1. Mg2Ni4AsP3 (space group Amm2): r²SCAN (remark: without LO-TO splitting) top zone-centre optical mode 481 1/cm
2. Sn$_{4}$Au$_{2}$Pd (space group R$\bar{3}$m), +2% uniaxial strain along [0001]: PET-MAD-S 1.6 (machine-learned potential) (remark: without LO-TO splitting) top zone-centre optical mode 166 1/cm
3. SnZn$_{2}$SiAs$_{4}$ (space group I$\bar{4}$): PBEsol (remark: without LO-TO splitting) top zone-centre optical mode 371 1/cm
4. In3GaB2P6 (space group P3m1): r²SCAN (remark: without LO-TO splitting) top zone-centre optical mode 746 1/cm
5. ordered Mg$_{0.2}$Cd$_{0.8}$Se (space group R3m): r²SCAN (remark: without LO-TO splitting) top zone-centre optical mode 301 1/cm
6. Pd$_{4}$PtNiMg$_{6}$ (space group I4/mmm), -1.6% uniaxial strain along [001]: r²SCAN (remark: without LO-TO splitting) top zone-centre optical mode 325 1/cm
7. InZnAu$_{4}$Sr (space group I$\bar{4}$m2): SevenNet-l3i5 (machine-learned potential) (remark: without LO-TO splitting) top zone-centre optical mode 186 1/cm
8. SnSr$_{2}$BaC (space group P4/mmm): MACE-MPA-0 (machine-learned potential) (remark: doubtful: it relaxed to a cell whose proportions differ from the given one's by over 8%; without LO-TO splitting) top zone-centre optical mode 211 1/cm
9. AgPdMg$_{2}$ (space group P4/mmm): PBEsol (remark: without LO-TO splitting) top zone-centre optical mode 289 1/cm
10. RbLiCd3O4 (space group Cm): MACE-MPA-0 (machine-learned potential) (remark: without LO-TO splitting) top zone-centre optical mode 473 1/cm
11. AlBAs2 (space group P-4m2): PBEsol (remark: without LO-TO splitting) top zone-centre optical mode 606 1/cm
12. K2HfTeO6 (space group Fm-3m): r²SCAN (remark: without LO-TO splitting) top zone-centre optical mode 849 1/cm
13. InGa3AsSb3 (space group R3m), -1.5% biaxial strain in the (0001) plane: PBEsol (remark: without LO-TO splitting) top zone-centre optical mode 246 1/cm
14. YGe$_{2}$NbO$_{8}$ (space group I$\bar{4}$): PET-MAD-S 1.6+D3(BJ) (machine-learned potential) (remark: without LO-TO splitting) top zone-centre optical mode 790 1/cm
15. InTaHf$_{2}$ (space group P4/mmm): PET-OMat-S (machine-learned potential) (remark: without LO-TO splitting) top zone-centre optical mode 156 1/cm
16. MnPd5 (space group Cmmm): PBEsol (remark: without LO-TO splitting) top zone-centre optical mode 224 1/cm
17. 3R-tungsten disulphide (space group R3m), +4.5% shear strain between [11-20] and [0001]: r2SCAN+D3(BJ) (remark: without LO-TO splitting) top zone-centre optical mode 439 1/cm; vs observed: WS2 (P63/mmc): highest zone-centre phonon 438 cm⁻¹ (at 300 K, by infrared reflectance, on a pressed pellet)
18. GaPdIr$_{2}$ (space group P4/mmm): r²SCAN (remark: without LO-TO splitting) top zone-centre optical mode 235 1/cm
19. Ca$_{4}$TeSF$_{4}$ (space group C2/m), on the lattice of Ca4SeSF4: PBEsol (remark: without LO-TO splitting) top zone-centre optical mode 343 1/cm
20. AgAlS2 (space group P3m1), -3% biaxial strain in the (0001) plane: PBEsol (remark: without LO-TO splitting) top zone-centre optical mode 474 1/cm
21. InGa3Te3S (space group P3m1), -2% biaxial strain in the (0001) plane: PET-OMAD-S+D3(BJ) (machine-learned potential) (remark: without LO-TO splitting) top zone-centre optical mode 296 1/cm
22. SnPdS$_{4}$ (space group C2/m): rVV10 (remark: without LO-TO splitting) top zone-centre optical mode 313 1/cm
23. ThTlInF6 (space group P-6), +1.5% biaxial strain in the (0001) plane: PBEsol (remark: without LO-TO splitting) top zone-centre optical mode 431 1/cm
24. TaMg$_{3}$N$_{3}$ (space group Cmcm): r²SCAN (remark: without LO-TO splitting) top zone-centre optical mode 860 1/cm
25. baddeleyite-type titania: r²SCAN (remark: without LO-TO splitting) top zone-centre optical mode 796 1/cm; vs observed: TiO2 (rutile, P42/mnm): highest zone-centre phonon 24.78 THz (B2g mode, Raman scattering)
26. Ge$_{6}$SiC (space group R3m), +0.5% uniaxial strain along [0001]: MACE-MPA-0 (machine-learned potential) (remark: without LO-TO splitting) top zone-centre optical mode 534 1/cm
27. InCu$_{2}$ (space group Cmcm), at 4 GPa: PET-MAD-S 1.6 (machine-learned potential) (remark: without LO-TO splitting) top zone-centre optical mode 220 1/cm
28. zinc hexafluorostannate (ZnSnF$_{6}$) (space group R$\bar{3}$): HSE06 (remark: without LO-TO splitting) top zone-centre optical mode 636 1/cm
29. CdBeSi$_{2}$As$_{4}$ (space group I$\bar{4}$), -0.75% uniaxial strain along [001]: PBEsol (remark: without LO-TO splitting) top zone-centre optical mode 478 1/cm
30. ordered Cd$_{0.5}$Zn$_{0.5}$O (space group P$\bar{4}$m2): r²SCAN (remark: without LO-TO splitting) top zone-centre optical mode 510 1/cm
31. Cd$_{2}$BaS$_{3}$ (space group Immm), on the lattice of BaSr2S3: HSE06 (remark: without LO-TO splitting) top zone-centre optical mode 213 1/cm
32. V$_{3}$HfCN$_{2}$ (space group Imm2): MACE-MPA-0 (machine-learned potential) (remark: without LO-TO splitting) top zone-centre optical mode 702 1/cm